Calculated properties

Task: estimate the r²SCAN shifted to the HSE06 gap result for hafnium diphosphate (HfP₂O₇) (space group Pnnm, no. 58).
Answer: refractive index at long wavelengths 1.58, electronic permittivity 2.49, refractive index at 589 nm 1.59, birefringence at long wavelengths 0.018, birefringence at 589 nm 0.019 and Abbe number 59

Q: What does r²SCAN give for Ca₂AlSi (space group P2₁/m, no. 11)?
A: The reflectance (450 nm) is 42 %, the reflectance (550 nm) is 44 %, the reflectance (633 nm) is 45 % and the reflectance (650 nm) is 44 %.

Q: What does r²SCAN shifted to the HSE06 gap give for Rb₂HfTeO₆ (space group Fm3̄m, no. 225)?
A: The onset of direct absorption at 10 per μm is 5.25 eV, the direct absorption at 589 nm is 0.00 per μm and the efficiency of an ideal solar cell 0.5 μm thick by direct absorption is 0.0 %.

Task: estimate the r²SCAN result for Sc4Sb3 (space group C2/m).
Answer: mean Bader charge (Sc) 1.39 e and mean Bader charge (Sb) -1.85 e

Task: estimate the r²SCAN result for TaRh₂Au (space group Pmmn, no. 59).
Answer: wavelength (dip in reflectance) 440 nm and reflectance (dip in reflectance) 53 %

Q: What does r²SCAN+U give for K2AgPuCl8 (space group P-1)?
A: The field gradient Vzz (K) is 1.30 ×10²¹ V/m², the field gradient's asymmetry (K) is 0.38, the quadrupole coupling size (K) is 1.89 MHz, the highest NQR line (K) is 0.967 MHz, the field gradient Vzz (Ag) is -5.21 ×10²¹ V/m² and the field gradient's asymmetry (Ag) is 0.53.

Task: estimate the r²SCAN result for BaCa2MgRh (space group P4/mmm).
Answer: volume 32.9 Å³ per atom

Q: What does r²SCAN give for Ce₂PoO₂ (space group I4/mmm, no. 139) (remark: One compound that might be among its lowest competing phases, Ce5Po3 (structure by analogy, space group Pnma, with 32 atoms in its primitive cell), went uncalculated, so the energy above the hull may be too low)?
A: The energy above hull is 0.0 meV/atom.

Task: estimate the r²SCAN result for Sc₃RhC₄ (space group Immm, no. 71).
Answer: field gradient Vzz (Rh) 4.70 ×10²¹ V/m², field gradient's asymmetry (Rh) 0.37, field gradient Vzz (C) 1.65 ×10²¹ V/m² and field gradient's asymmetry (C) 0.94

Task: estimate the r²SCAN result for TaSbO4 (space group Pna21).
Answer: nearest neighbours (Ta–O) 1.88 Å and nearest neighbours (Sb–O) 2.02 Å

Task: estimate the r²SCAN+U result for Ba₂CmWO₆ (space group C2/m, no. 12).
Answer: nearest neighbours (W–O) 1.92 Å, nearest neighbours (Cm–O) 2.31 Å and nearest neighbours (Ba–O) 2.76 Å

Task: estimate the r²SCAN+rVV10 result for EuHgBr₂ (space group R3̄m, no. 166).
Answer: magnetic moment 1.75 μB per atom

Task: estimate the r²SCAN result for GdZnAsO (space group P4/nmm).
Answer: elastic constant (C11) 191 GPa, elastic constant (C12) 37.8 GPa, elastic constant (C13) 43.3 GPa, elastic constant (C33) 116 GPa, elastic constant (C44) 25.9 GPa and elastic constant (C66) 44.4 GPa

Q: What does r²SCAN give for Ni₆ZnGa (space group P4/mmm, no. 123)?
A: The mean Bader charge (Ni) is -0.13 e, the mean Bader charge (Zn) is 0.32 e and the mean Bader charge (Ga) is 0.46 e.

Task: estimate the r²SCAN+rVV10 result for UHfS₄ (space group Imma, no. 74).
Answer: states at the Fermi level 0.20 per eV per atom

Task: estimate the r²SCAN+rVV10 result for C₆H₂₂N₄O₁₆P₄Zn₄ (space group P1̄, no. 2).
Answer: gap slope with pressure 79.3 meV/GPa, computed gap slope with log volume -3.56 eV, computed least direct gap slope with log volume -3.67 eV and hydrostatic bulk modulus 44.9 GPa

Q: What does r²SCAN shifted to the HSE06 gap give for Rb₂YCu₃F₁₂ (space group C2, no. 5)?
A: The refractive index at long wavelengths is 1.91, the electronic permittivity is 3.65, the refractive index at 589 nm is 2.75, the birefringence at long wavelengths is 0.768, the birefringence at 589 nm is 2.187 and the onset of direct absorption at 1 per μm is 1.73 eV.

Q: What does r²SCAN give for Ca₃AuIn₂ (space group P4/mmm, no. 123)?
A: The bulk modulus is 43 GPa.

Q: What does HSE06 give for CoIrSe₆ (space group P1̄, no. 2)?
A: The computed band gap is 0.22 eV.

Q: What does r²SCAN+rVV10 give for ordered Ba₀.₂₅Ca₀.₇₅Te (space group P6₃/mmc, no. 194)?
A: The mean Bader basin volume (Ba) is 29.6 Å³, the mean Bader basin volume (Ca) is 15.0 Å³ and the mean Bader basin volume (Te) is 50.3 Å³.

Q: What does r²SCAN give for SrAu₄Ga (space group Cmcm, no. 63)?
A: The plasma frequency is 4.93 eV, the rms Fermi velocity is 8.00 ×10⁵ m/s, the resistivity times mean free path is 17.0 ×10⁻¹⁶ Ω m², the lowest plasma frequency is 4.02 eV, the highest plasma frequency is 5.64 eV and the resistivity times mean free path along best axis is 13.6 ×10⁻¹⁶ Ω m².

Q: What does r²SCAN+U+rVV10 give for MgMn₅Br₁₂ (space group C2/m, no. 12)?
A: The mean Bader charge (Mg) is 1.71 e, the mean Bader charge (Mn) is 1.35 e and the mean Bader charge (Br) is -0.71 e.

Task: estimate the r²SCAN result for Sr₂AtO₆H (space group P1, no. 1).
Answer: distance to the next valence band 0.03 eV

Task: estimate the r²SCAN result for V5Mo2Rh (space group I4/mmm).
Answer: elastic constant (C11) 429 GPa, elastic constant (C12) 131 GPa, elastic constant (C13) 142 GPa, elastic constant (C33) 419 GPa, elastic constant (C44) 72.0 GPa and elastic constant (C66) 72.4 GPa

Q: What does r²SCAN give for CaAg₄Bi (space group F4̄3m, no. 216)?
A: The volume is 21.5 Å³ per atom.

Task: estimate the r²SCAN result for MnNi₃ (space group Pmmm, no. 47).
Answer: volume 11.3 Å³ per atom
Experiment gives MnNi3 (Pm-3m) a volume of 11.60 Å³/atom (diffraction).

Task: estimate the r²SCAN shifted to the HSE06 gap result for CaEu(OH)₂I₂ (space group Cm, no. 8).
Answer: onset of direct absorption at 1 per μm 3.22 eV, computed onset above band gap 0.42 eV, onset of direct absorption at 10 per μm 3.65 eV, direct absorption at 589 nm 0.00 per μm and efficiency of an ideal solar cell 0.5 μm thick by direct absorption 2.5 %

Q: What does r²SCAN+rVV10 give for Na₂HgCdBr₆ (space group R3, no. 146)?
A: The electron effective mass is 0.39 electron masses.

Task: estimate the r²SCAN result for Zr₆MoAg (space group I4/mmm, no. 139).
Answer: mean Bader basin volume (Zr) 20.4 Å³, mean Bader basin volume (Mo) 24.7 Å³ and mean Bader basin volume (Ag) 22.4 Å³

Q: What does r²SCAN+rVV10 give for Ba₂(CN₂)BrCl (space group Cm, no. 8)?
A: The elastic constant (C46) is 0.7 GPa.

Q: What does r²SCAN+rVV10 give for YCuBi2 (space group P4/nmm)?
A: The absorption of a small sphere in water (400 to 700 nm) is 12 μm²/μm³ and the absorption of a small sphere in water (700 to 1350 nm) is 5.3 μm²/μm³.

Q: What does r²SCAN shifted to the HSE06 gap give for NaLi₂CuH₄ (space group I4̄2m, no. 121)?
A: The onset of direct absorption at 1 per μm is 4.37 eV, the computed onset above band gap is 1.17 eV, the onset of direct absorption at 10 per μm is 4.52 eV, the direct absorption at 589 nm is 0.00 per μm and the efficiency of an ideal solar cell 0.5 μm thick by direct absorption is 0.0 %.